* AlNaSe₂ in I4/mcm: HSE06 V/N 23 Å3/atom [measured: AlNaSe2 (C2/c): volume = 24.88 Å³/atom (diffraction)]
* Sn₂Mg₂Ba(100) in P4/nmm, 4.9 Å film: r2SCAN+rVV10 work function 3.2 eV
* Cu₂YbSi₂(100) in I4/mmm, 3.9 Å film: LDA work function 4.2 eV
* Cu₃Ag₂(101) in I4/mmm, 8.2 Å film: vdW-DF-cx electronic density of states near the Fermi level (within about 0.2 eV) 0.341 states/eV per atom
* PdZrHfMg(110) in P4mm, 11.5 Å film: HSE06 computed VBM–CBM gap 0.0 eV
* Hf₃C₂Si in P6₃/mmc: PBEsol incompressibility 191 GPa
* In3Ga4AlSb8 in Pm: HSE06 computed largest spacing between adjacent energy levels near the Fermi level 0.463 eV, computed energy gap between occupied and unoccupied states 0.463 eV
* CuPd₂Sc₃ in P4/mmm: HSE06 (remark: doubtful: it includes the strain energy of another functional's geometry) formation energy from the elements -0.8 eV atom⁻¹